| compound | symmetry | case | lab value | method | remark | result |
|---|---|---|---|---|---|---|
| ScZn$_{2}$Ga$_{2}$ | I4/mmm, No. 139 | - | - | MACE-MPA-0 (machine-learned potential) | - | lowest ω$_{opt}$(Γ) (< 0 if imaginary) 64.35 cm-1 |
| Mg$_{3}$La$_{3}$Pt$_{2}$Pd | P$\bar{6}$2m, No. 189 | - | - | GGA-PBEsol | - | bulk elastic modulus 75 GPa |
| Ca$_{2}$Ni$_{4}$InSb$_{3}$ | C222, No. 21 | La dopant on a Ca site (LaCa), site fraction 1/6 | - | LDA | doubtful: it includes the strain energy of another functional's geometry | substitutional energy -0.75 eV |
| Ruddlesden-Popper K$_{3}$Ni$_{2}$F$_{7}$ | - | Sr dopant on a K site (SrK) (9-fold site), site fraction 1/6 | - | GGA-PBEsol | not the ground state | substitutional energy -2.05 eV |
| Ir$_{2}$Cu$_{3}$ | R$\bar{3}$m, No. 166 | (10$\bar{1}$1) slab, 9.2 Å thin film | - | r²SCAN | - | specific surface energy 2.35 J/m^2 |
| ScPd$_{5}$Ag$_{2}$ | - | (100)-oriented film, thickness ≈ 8 Å, indexed as {110} in the underlying tetragonal cell, Cu substituted for the outermost Ag | - | HSE12 | - | work function φ 4.55 eV |
| Ta$_{4}$SnC$_{2}$P | - | (11$\bar{2}$0)-oriented film, around 8 Å in thickness, indices relative to the ordered structure's axes, outermost Sn exchanged for Al | - | GGA-PBEsol | - | mean nearest-neighbour (NN) spacing 2.264 angstrom; out-of-plane distance between the outermost atoms 6.869 angstrom; minimum distance d$_{min}$ from a substitution site to any atom in the rest of the slab 2.921 angstrom |
| RuRhCoAl$_{3}$ | P3m1, No. 156 | - | - | r²SCAN | - | lattice constant a 4.145 angstrom; lattice constant c 5.084 angstrom |
| SrCaAgBi | F$\bar{4}$3m, No. 216 | - | - | r²SCANh | doubtful | calculated largest eigenvalue gap in the neighborhood of the Fermi level 0.516 eV; calculated gap between the highest occupied and lowest unoccupied levels 0.516 eV |
| BaSr$_{2}$S$_{3}$ | Immm, No. 71 | O dopant on a S site (OS) (site 1 of 2), site fraction 1/15 | - | SevenNet-0 (machine-learned potential) | - | substitutional energy -0.36 eV |
| Zr$_{2}$Pt$_{2}$SSe$_{7}$ | P3m1, No. 156 | Bi dopant on a Se site (BiSe) (site 3 of 7), site fraction 1/21 | - | r²SCAN+D3(BJ) | doubtful | lattice constant c 22.76 angstrom |
| Ba$_{2}$Sr$_{2}$IrS$_{6}$ | R32, No. 155 | - | - | GGA-PBEsol | - | reflectance (589 nm) 26.52 %; real part of the complex refractive index at 589 nm 3.072; absorption index k at 589 nm 0.376; real part of the complex refractive index at 193 nm 1.918; absorption index k at 193 nm 1.692 |
| La2GaSi3 | Fmmm | K substituting for La (next to 4 Ga and 8 Si), 25% K | - | r²SCAN+SOC | - | D(E) averaged from about 0.4 eV below to about 0.4 eV above E$_{F}$ 0.479 states/eV per atom |
| Sc$_{3}$In$_{2}$Ga$_{2}$N$_{7}$ | R3m, No. 160 | - | - | r²SCANh | - | calculated largest eigenvalue gap in the neighborhood of the Fermi level 2.783 eV; calculated gap between the highest occupied and lowest unoccupied levels 2.783 eV |
| RuPtP | F-43m | - | - | GGA-PBEsol | without LO-TO splitting | highest phonon wavenumber at q = 0 (without LO–TO splitting) 325 cm-1 |
| NbWIr$_{3}$Co$_{3}$ | Amm2, No. 38 | Ni dopant on a Co site (NiCo) (site 2 of 2), site fraction 1/12 | - | r²SCAN | - | lattice constant a 4.317 angstrom; unit-cell edge length b 5.415 angstrom; lattice constant c 9.206 angstrom; ⟨d⟩ from the doped site to its 12 NNs 2.653 angstrom; relative change in mean atomic volume 0.076 % |
| D03 Fe$_{3}$Al | - | Ni dopant on an Al site (NiAl), site fraction 1/8 | - | TM | doubtful: it includes the strain energy of another functional's geometry | substitutional energy 0.95 eV |
| fergusonite LuNbO$_{4}$ | - | In dopant on a Nb site (InNb), site fraction 1/4 | - | LDA+U | - | cell spin magnetic moment 2 μ_B; maximum site-projected spin moment 0.352 μ_B |
| La2Pt4Ga3Si | P-4m2 | neutral La-on-Ga antisite (4-fold site), 30-atom cell, from the pure elements | - | HSE | doubtful: it includes the strain energy of another functional's geometry | energy of formation 1.80 eV |
| Ba$_{2}$HfS$_{2}$Se$_{2}$ | I4/mmm, No. 139 | (100) slab, 7.4 Å thin film | - | GGA-PBEsol | - | IP 4.25 eV |
| SrPdTe | P$\bar{6}$m2, No. 187 | (11$\bar{2}$0) slab, 4.6 Å thin film | - | r²SCAN+SOC | - | electron affinity (EA) 2.66 eV |
| BiO$_{2}$ | C2/c, No. 15 | - | band gap = 2.0 eV (powder) | r²SCAN | - | calculated largest eigenvalue gap in the neighborhood of the Fermi level 1.644 eV; calculated gap between the highest occupied and lowest unoccupied levels 1.644 eV |
| BaCa$_{6}$Mg$_{2}$ | P4/mmm, No. 123 | neutral Xe in an interstitial position (Xe$_{i}$), 36-atom host supercell, chemical potentials taken from the elemental phases | - | GGA-PBEsol | - | energy of formation 1.94 eV |
| Cd$_{2}$ZnSe$_{3}$ | P31m, No. 157 | As dopant on a Se site (AsSe) (next to 3 Cd and 1 Zn), site fraction 1/18 | - | r²SCAN | - | cell spin magnetic moment 1 μ_B; maximum site-projected spin moment 0.250 μ_B |